Calculated properties

Task: estimate the DFT (PBEsol) result for Ni2PdCuSn4 (No. 10).
Answer: atomic volume 17.9 A^3/atom

Q: What does PET-OMat-S (machine-learned potential) give for Pb3HgSnS5 (No. 107)?
A: The atomic volume is 26.0 A^3/atom.

Task: estimate the GFN1-xTB (tight binding) result for V5NbC3N3 (No. 156).
Answer: atomic volume 8.3 A^3/atom

Task: estimate the RPBE result for In5GaN5Sb (No. 156).
Answer: atomic volume 18.4 A^3/atom

Q: What does Stillinger-Weber (force field) give for Cd2SeTe (No. 156)?
A: The atomic volume is 30.7 A^3/atom.

Q: What does DFT (PBE) give for MnFeNi2 (I-4m2)?
A: The atomic volume is 11.8 A^3/atom.

Task: estimate the PET-OMat-S (machine-learned potential) result for Re3B (No. 63).
Answer: atomic volume 12.6 A^3/atom
When Re3B (Cmcm) is measured, the volume is 12.21 Å³/atom (diffraction).

Task: estimate the DFT (r2SCAN) result for Ba4MgCdSn2 (No. 166).
Answer: atomic volume 38.5 A^3/atom

Q: What does SevenNet-l3i5 (machine-learned potential) give for hexagonal molybdenum phosphide?
A: The atomic volume is 14.6 A^3/atom.
Experimentally, it has a volume of 14.35 Å³/atom (diffraction).

Task: estimate the PET-OMat-S (machine-learned potential) result for Cu2Cd3P10 (No. 160) (-0.5% strain applied along the [1-100] axis).
Answer: atomic volume 19.9 A^3/atom

Q: What does DFT (PBE) give for D022 vanadium trialuminide?
A: The atomic volume is 14.7 A^3/atom.

Task: estimate the PET-OMat-S (machine-learned potential) result for TaCoCu (Imma).
Answer: atomic volume 13.2 A^3/atom

Q: What does r2SCAN+rVV10 give for zirconium silicon telluride (No. 129) (-3% strain applied along the [110] axis) (remark: doubtful: it relaxed to a cell whose proportions differ from the given one's by over 8%)?
A: The atomic volume is 22.3 A^3/atom.
Experimentally, unstrained ZrSiTe (P4/nmm) has a volume of 21.58 Å³/atom (diffraction).

Task: estimate the SevenNet-l3i5 (machine-learned potential) result for silver bismuth sulfide (No. 166).
Answer: atomic volume 22.7 A^3/atom
In the lab, AgBiS2 (P-3m1) shows a volume of 22.79 Å³/atom (diffraction).

Task: estimate the DFT-LDA result for Na2Bi2S3Se (No. 44) (+0.8% strain applied along the [001] axis).
Answer: atomic volume 23.3 A^3/atom

Q: What does DFT (PBEsol) give for Sr3Zr2O7 (I4/mmm)?
A: The atomic volume is 14.7 A^3/atom.

Task: estimate the DFT-LDA result for LiAg7 (Fm-3m).
Answer: atomic volume 15.8 A^3/atom

Task: estimate the Stillinger-Weber (force field) result for Cd5HgZn2Se8 (P3m1) (+2% uniaxial strain along [0001]).
Answer: atomic volume 26.7 A^3/atom

Q: What does EAM (force field) give for W7Mo (P-4m2)?
A: The atomic volume is 16.6 A^3/atom.

Q: What does DFT (r2SCAN) give for β-quartz silica?
A: The atomic volume is 13.6 A^3/atom.
In experiments on it, the volume is 13.23 Å³/atom (diffraction).

Task: estimate the DFT (r2SCAN) result for HfTaN (Pm).
Answer: atomic volume 14.1 A^3/atom

Q: What does PW91 give for zinc blende gallium phosphide (No. 216) (biaxial ε∥ = -2%, (110) plane)?
A: The atomic volume is 20.6 A^3/atom.
Measurements on unstrained GaP (F-43m) find a volume of 20.24 Å³/atom (diffraction).

Q: What does DFT (PBEsol) give for In2GaP3 (No. 44)?
A: The atomic volume is 23.5 A^3/atom.

Task: estimate the PET-OMAD-S (machine-learned potential) result for Sn3GeSi2N8 (No. 5) (+0.8% strain applied along the [010] axis).
Answer: atomic volume 12.4 A^3/atom